[LAK] 4H-silver (P6_3/mmc, #194): average volume per atom = 19.3 Å³ per atom [expt.: volume 18.04 Å³/atom (diffraction)]